We ran r2SCAN on Y₄AsN₂Se in #10 and found that its Debye temperature from elastic constants is 440.2 K.

When Si₂CO₆ in #5 is calculated with PBEsol, the unit-cell parameter a is 7.570 Å, the lattice parameter b is 4.842 Å, the lattice parameter c is 5.092 Å, the theoretical density is 2.922 g cm⁻³, the average nearest-neighbour interatomic distance is 1.488 Å and the lattice parameter β (conventional cell) is 91.17 °.

We ran SevenNet-l3i5 (machine-learned potential) on Pb₇S₂SeTe₄ in #160 and found that its ΔE_f is -0.5 eV per atom.

We ran r2SCAN on AgCu₂Cl₄ in #111 (at 1 GPa) and found that its ΔV/V_0 is -3.642 %.

We ran EAM (force field) on L12 Ni₃Fe in #221 and found that its V/N is 10 Å3/atom. Experimentally, it has a volume of 11.14 Å³/atom (diffraction).

We ran r2SCAN on ScMn₂Zn₄ in #139 (remark: not the ground state) and found that its transverse acoustic velocity v_T in polycrystalline form is 2.833 km s⁻¹ and its Debye temperature from elastic constants is 375.7 K.

We ran PBEsol on TaCr₂Mo₈ in #12 and found that its V/N is 15 Å3/atom.

When BaAgGa₂ in #63 is calculated with LDA (remark: doubtful: it includes the strain energy of another functional's geometry), the ΔE_f is -0.4 eV per atom.

When FeNi₃Ag in #63 is calculated with HISS, the DOS within ~0.2 eV of E_F is 0.284 states/eV per atom, the near-E_F spin polarization is -26.99 % and the highest spin magnetic moment among all atomic sites is 3.430 μB.

We ran optB86b-vdW on C₄₈H₂₀Cl₄ in #2 and found that its effective mass of electrons is 6.04 m_e.

When Mg₂Sc₆O in #225 (-3.6% (001) biaxial strain) is calculated with HSE06, the calculated electronic band gap is 0.0 eV.

We ran SevenNet-l3i5 (machine-learned potential) on Sc₇Ni₂Te₂ in #44 (remark: without LO-TO splitting) and found that its highest phonon wavenumber at q = 0 (without LO–TO splitting) is 236 cm-1.

We ran r2SCAN on MgHf2Ni4Al in P312 and found that its V/N is 15 Å3/atom.

We ran HSE06 on Sr₂Ca₂Sb₂Te in #139 and found that its calculated electronic band gap is 1.0 eV.

We ran PET-OMat-S (machine-learned potential) on Sc₃Co₂Zn in #123 and found that its C44 is 53.41 GPa, its VRH Poisson's ratio is 0.292, its polycrystalline longitudinal sound velocity is 5.441 km s⁻¹, its transverse acoustic velocity v_T in polycrystalline form is 2.946 km s⁻¹ and its Debye temperature from elastic constants is 385.0 K.

When Co₃BSn in #221 (shear strain of +1.5% between the [001] and [110] directions) is calculated with PBEsol+DMFT, the largest long-lived d-shell local moment in the paramagnetic state is 0.222 μB, the max. d-shell μ_inst is 1.400 μB and the effective mass enhancement is 1.585.

We ran r2SCAN+D3(BJ) on C₄H₈N₂O₂Se in #2 (-1.5% uniaxial deformation along [010]) and found that its V/N is 10 Å3/atom.

When C₁₆H₁₁IO in #1 is calculated with HSE06+D3, the theoretical density is 1.757 g cm⁻³, the average nearest-neighbour interatomic distance is 1.180 Å, the unit-cell parameter a is 4.100 Å, the lattice parameter b is 6.477 Å, the lattice parameter c is 12.84 Å and the first-shell ⟨d⟩ at the I site is 2.079 Å.

When YSc₂Ga₂N₅ in #160 is calculated with PET-OMAD-S (machine-learned potential) (remark: without LO-TO splitting), the highest phonon wavenumber at q = 0 (without LO–TO splitting) is 666 cm-1.

We ran PBEsol+SOC on TiAg in Pm-3m and found that its net spin moment is 0.5 Bohr magnetons per atom.

We ran r2SCAN+rVV10 on TiMn₂Se₆ in #164 (at 1 GPa) and found that its calculated electronic band gap is 0.0 eV.

We ran PBEsol on VZn₅Ag₂ in #139 and found that its lowest ω_opt(Γ) (< 0 if imaginary) is 85.04 cm-1.

We ran MGGAC on O1-NiO2 in P-3m1 (-0.8% uniaxial strain along [1-100]) and found that its calculated lowest direct bandgap is 1.888 eV.

We ran r2SCAN on YZn₂AlGa in #25 and found that its V/N is 18 Å3/atom.

When V₆TeSe in #143 is calculated with PBEsol, the V/N is 13 Å3/atom.

We ran HISS on α2-trititanium aluminide (-2.4% (101̄0) biaxial strain) and found that its elastic strain energy is 12.27 meV per atom and its mean in-plane normal stress in the tension-positive convention is -6.101 GPa.

When palmierite-type barium orthovanadate (+2% (0001) biaxial strain) is calculated with HSE06, the calculated lowest direct bandgap is 5.566 eV, the elastic strain energy is 4.248 meV per atom and the mean in-plane normal stress in the tension-positive convention is 2.271 GPa. As measured, unstrained Ba3V2O8 (R-3m) has a band gap of 3.8 eV (powder, diffuse reflectance).

We ran r2SCAN-L on HfAl₂Ga₆ in #191 (remark: doubtful: the k-mesh, or the interpolation on it, may be too coarse) and found that its DOS within ~0.2 eV of E_F is 0.431 states/eV per atom.

We ran PBEsol on TiMoVO₆ in #163 and found that its ΔE_f is -2.5 eV per atom.

We ran r2SCAN on Ba2CoAu in R3m and found that its net spin moment is 0.4 Bohr magnetons per atom.

We ran SevenNet-l3i5 (machine-learned potential) on BaLaPd₂P₂ in #164 (-2.4% (0001) biaxial strain) and found that its V/N is 23 Å3/atom.

When Zr₂TiBi in #63 (-1.5% uniaxial deformation along [001]) is calculated with PET-OMat-S (machine-learned potential) (remark: doubtful: it relaxed to a cell whose proportions differ from the given one's by over 8%), the V/N is 23 Å3/atom.